## AgAlAu2 (Cm)
PET-OMAD-S (machine-learned potential) results
remark: without LO-TO splitting
ω_max(Γ): 213 cm^-1

## MoSTe (F-43m)
r²SCAN results
remark: without LO-TO splitting
ω_max(Γ): 428 cm^-1

## Sb3GaN2As2 (Amm2), on the lattice of In3GaN2As2
PET-OMAD-S (machine-learned potential) results
remark: without LO-TO splitting
ω_max(Γ): 368 cm^-1

## FePd3 (I4/mmm)
HISS results
remark: without LO-TO splitting
ω_max(Γ): 226 cm^-1

## ThCr2Si2-type Co2LaP2 (I4/mmm), at a pressure of 4 GPa
r²SCAN results
remark: without LO-TO splitting
ω_max(Γ): 388 cm^-1
expt.: Co2LaP2 (I4/mmm) at ambient pressure: highest zone-centre phonon = 347.6 cm⁻¹ (single crystal, Raman)

## AgCu2Zn (P4/mmm), lattice fixed to that of Pd2AgZn
HSE03 results
remark: without LO-TO splitting
ω_max(Γ): 160 cm^-1

## L10 PtV
r²SCAN results
remark: without LO-TO splitting
ω_max(Γ): 231 cm^-1

## Al4GaN2P3 (I-4m2), biaxial ε∥ = -1.6%, (001) plane
SG4 results
remark: without LO-TO splitting
ω_max(Γ): 586 cm^-1

## MoAl (Cmcm)
r²SCAN results
remark: without LO-TO splitting
ω_max(Γ): 413 cm^-1

## Ba2O6SrTe (R-3)
GGA-PBEsol results
remark: without LO-TO splitting
ω_max(Γ): 710 cm^-1

## Ti2NbAl3 (Cmmm)
PET-OMAD-S (machine-learned potential) results
remark: without LO-TO splitting
ω_max(Γ): 306 cm^-1

## BNbW (Cmcm)
GGA-PBEsol results
remark: without LO-TO splitting
ω_max(Γ): 617 cm^-1

## CuPd (C2/m)
GGA-PBEsol results
remark: without LO-TO splitting
ω_max(Γ): 250 cm^-1

## HfSi2GeSe8 (Cmm2)
GGA-PBEsol results
remark: without LO-TO splitting
ω_max(Γ): 316 cm^-1

## O12Pb2Y5 (C2/m)
GGA-PBEsol results
remark: without LO-TO splitting
ω_max(Γ): 632 cm^-1

## PbS4Sr3 (P4/mmm)
SevenNet-l3i5 (machine-learned potential) results
remark: without LO-TO splitting
ω_max(Γ): 226 cm^-1

## MgRhZn (I4mm)
PET-OMAD-S (machine-learned potential) results
remark: without LO-TO splitting
ω_max(Γ): 297 cm^-1

## InS (R-3m)
r2SCAN+D3(BJ) results
remark: without LO-TO splitting
ω_max(Γ): 298 cm^-1
expt.: InS (Pnnm): highest zone-centre phonon = 317.6 cm⁻¹ (single crystal, 300 K, Raman scattering)

## Ba2GeMg3 (R-3m)
r²SCAN results
remark: without LO-TO splitting
ω_max(Γ): 267 cm^-1

## wurtzite BeS (P6_3mc), at a pressure of 1.5 GPa
GGA-PBEsol results
remark: without LO-TO splitting
ω_max(Γ): 622 cm^-1

## 2H-Te2W (P6_3/mmc), +1% axial strain in the [0001] direction
r2SCAN+rVV10 results
remark: without LO-TO splitting
ω_max(Γ): 245 cm^-1

## 2H-S2W (P6_3/mmc), +1.12% shear, axes [11-20] and [0001]
r2SCAN+D3(BJ) results
remark: without LO-TO splitting
ω_max(Γ): 444 cm^-1
expt.: unstrained S2W (P63/mmc): highest zone-centre phonon = 438.3 cm⁻¹ (powder, 300 K, infrared reflectance)

## Cl3Sn (C2/m), at a pressure of 8 GPa
PET-OMAD-S+D3(BJ) (machine-learned potential) results
remark: doubtful: the cells may differ in a second way, such as a distortion that only some of them made, so their differences needn't come from the stated change; without LO-TO splitting
ω_max(Γ): 385 cm^-1

## Hf2SSe5Sn (P3m1)
rVV10 results
remark: without LO-TO splitting
ω_max(Γ): 280 cm^-1

## Ge5Sn3 (Amm2)
PET-OMat-S (machine-learned potential) results
remark: without LO-TO splitting
ω_max(Γ): 237 cm^-1

## GeSb2Se2Te2 (R-3m)
HSE results
remark: without LO-TO splitting
ω_max(Γ): 186 cm^-1

## HfO8Sr6 (Fm-3m)
HSE results
remark: without LO-TO splitting
ω_max(Γ): 589 cm^-1

## Zr2CoIr3In2 (C222), +3% biaxial strain in the (010) plane
r²SCAN results
remark: without LO-TO splitting
ω_max(Γ): 241 cm^-1

## AsB4NP2 (Pm)
PET-MAD-S 1.6 (machine-learned potential) results
remark: without LO-TO splitting
ω_max(Γ): 904 cm^-1

## La2PdRh (P4/mmm)
PET-OMat-S (machine-learned potential) results
remark: without LO-TO splitting
ω_max(Γ): 135 cm^-1

## AgAuAl2O4 (P-6m2), at 2.5 GPa
r²SCAN results
remark: without LO-TO splitting
ω_max(Γ): 812 cm^-1

## InNTi3 (Pmmm)
PET-OMAD-S (machine-learned potential) results
remark: without LO-TO splitting
ω_max(Γ): 673 cm^-1